First-principles data

PBE gives Ag1 Cs2 I6 Lu1 (space group Fm-3m, cubic) (remark: doubtful: it includes the strain energy of another functional's geometry) a heat of formation of -1.32 eV atom⁻¹. PBE+D3(BJ) predicts that Janus SnSSe (space group P3m1) has a heat of formation of -0.44 eV atom⁻¹. LDA predicts that TaNbO5 (space group Pmn21) (+0.5% uniaxial strain along [010]) has a cell parameter a of 3.809 Å, a length of lattice vector b of 3.887 Å, a c of 12.88 Å, a mass per unit volume of 6.160 g/cm³, a mean nearest-neighbor separation of 1.882 Å and a minimum distance from Nb to its nearest neighbors of 1.807 Å. PBE gives La2 Mn2 Rh1 Si5 (space group Ibam, orthorhombic) a cell parameter a of 9.867 Å, a length of lattice vector b of 12.11 Å and a c of 5.792 Å. PBE predicts that AlI3O9 (space group P63) has a computed Eg of 3.33 eV. optB86b-vdW gives Ca1 Ni4 O8 (space group R-3m, rhombohedral) a net spin moment of 0.14 μB/atom. r2SCAN predicts that MgSiAs2 (magnesium silicon arsenide) (space group R-3m, rhombohedral) has a computed Eg of 0.00 eV. Experiment gives MgSiAs2 (I-42d) a band gap of 1.83 eV. PBE predicts that In2GaN2As (space group P3m1) has a cell parameter a of 3.704 Å, a c of 18.54 Å, a mass per unit volume of 6.066 g/cm³, a mean nearest-neighbor separation of 2.203 Å, a minimum distance from Ga to its nearest neighbors of 1.952 Å and a maximum first-shell bond length around gallium of 2.200 Å. LDA predicts that Al7 Mg1 (space group R-3m, rhombohedral) has an atomic volume of 16.4 Å³/atom. PBE gives Al1 La1 N4 Sc2 (space group P2/m, monoclinic) (remark: without LO-TO splitting) an ω_max(Γ) of 634 cm^-1. revPBE+D3(BJ) gives CsCl-type LiAg (space group Pm-3m, cubic) an electronic density of states near the Fermi level (within about 0.2 eV) of 0.292 states/eV per atom, a modulus of rigidity (Hill average) of 23.89 GPa, an aggregate Young's modulus Y (VRH) of 63.59 GPa, an elastic stiffness coefficient c11 of 75.39 GPa, an elastic stiffness coefficient c12 of 56.48 GPa and an elastic stiffness coefficient c44 of 43.60 GPa. PBEsol predicts that As1 Ga4 P1 Sb2 (space group P-4m2, tetragonal) (+3.38% shear strain between [110] and [001]) has a computed Eg of 0.00 eV. PBEsol predicts that YSc4GaN6 (space group P4mm) (+2% uniaxial strain along [001]) has an average strain perpendicular to the loading direction of -0.480 %. PBE gives Co4 Fe7 Pd3 (space group P4/mmm, tetragonal) (on the lattice of Fe7Co4Ni3) an electronic density of states near the Fermi level (within about 0.4 eV) of 0.801 states/eV per atom, a spin polarization near the Fermi level of -56.99 % and a largest on-site spin moment of 2.934 Bohr magnetons. PBE predicts that ordered AgCl0.5Br0.5 (space group P4/mmm, tetragonal) has a mass per unit volume of 6.338 g/cm³, a mean nearest-neighbor separation of 3.026 Å, a cell parameter a of 3.519 Å, a c of 7.006 Å and a mean bond length between the Ag site and its 14 nearest neighbours of 3.245 Å. r2SCAN gives WSeTe (space group Pm) (-1% biaxial strain in the (001) plane) an electronic density of states near the Fermi level (within about 0.4 eV) of 0.237 states/eV per atom. HSE06 predicts that ordered Zr0.5Ti0.5O2 (space group I-4m2, tetragonal) (+4.5% biaxial strain in the (001) plane, other dimensions held) has a computed Eg of 3.34 eV. As measured, unstrained Zr0.5Ti0.5O2 (alloy, Pbcn) has a band gap of 3.65 eV (diffuse reflectance at room temperature). PBE predicts that C2 Pb1 Si1 (space group P-4m2, tetragonal) (on the lattice of SnSiC2) has a mean nearest-neighbor separation of 1.980 Å and a mean bond length between the Pb site and its 4 nearest neighbours of 2.210 Å. r2SCAN+D4 gives 2H-CuInO2 (space group P63/mmc) a bulk modulus B0 of 143 GPa. AM05 gives Ba1 Cl1 F1 (space group P4/nmm, tetragonal) (-1% biaxial strain in the (100) plane) an atomic volume of 23.2 Å³/atom. Experimentally, unstrained Ba1 Cl1 F1 (P4/nmm) has a volume of 23.25 Å³/atom (diffraction). PBEsol gives O6 Sr2 Ti1 V1 (space group P4/mmm, tetragonal) (+0.75% shear strain between [100] and [001]) a net spin moment of 0.06 μB/atom. SevenNet-l3i5 (machine-learned potential) predicts that Ga1 N8 Sc6 Y1 (space group Pm, monoclinic) has a heat of formation of -1.65 eV atom⁻¹. WC predicts that Ac4 Ge2 Hg1 Li1 (space group R-3m, rhombohedral) (+3% uniaxial strain along [0001]) has a computed Eg of 0.00 eV. PBEsol gives Co2 F10 Mg1 Zn1 (space group C2, monoclinic) a net spin moment of 0.57 μB/atom. PBEsol predicts that Ge2 Se1 Sn4 Te5 (space group P3m1, trigonal) (-3% biaxial strain in the (0001) plane) has a computed Eg of 0.00 eV. PBE predicts that an ultrathin sheet of In1 Nb1 S4 has an electron affinity of 5.92 eV. GFN1-xTB (tight binding) gives As2 Ga5 P2 Sb1 (space group R3m, rhombohedral) a modulus of rigidity (Hill average) of 24.97 GPa, an aggregate Young's modulus Y (VRH) of 65.86 GPa, a Poisson's ratio (Voigt–Reuss–Hill average) of 0.319, an empirically predicted hardness HV of 3.770 GPa, an aggregate compressional wave velocity VP of 4.489 km/s and a polycrystalline shear wave velocity of 2.314 km/s. r2SCAN gives Cd2SnGeAs4 (space group P1) an atomic volume of 27.1 Å³/atom. HSE06@PBE gives ordered GaAs0.25P0.75 (space group P-43m, cubic) a computed Eg of 1.92 eV. Experimentally, GaAs0.25P0.75 (alloy, F-43m) has a band gap of 2.12 eV (300 K, indirect, single-crystal epitaxial film, optical measurement). LDA+U gives O5 Ta1 V1 (space group I4mm, tetragonal) (on the lattice of TaNbO5) (remark: doubtful: the gap is so narrow that the bands may be crossed or inverted) a computed lowest direct band-gap energy E_dir of 0.128 eV. r2SCAN gives Ti3Mo3C2N4 (space group P3m1) a mass per unit volume of 7.003 g/cm³, a mean nearest-neighbor separation of 2.148 Å, a cell parameter a of 2.928 Å, a c of 16.33 Å and a mean bond length between the Ti site and its 6 nearest neighbours of 2.139 Å. PBEsol predicts that La2 O6 Sc1 Y1 (space group P4/mmm, tetragonal) (remark: doubtful: it includes the strain energy of another functional's geometry) has a heat of formation of -3.35 eV atom⁻¹.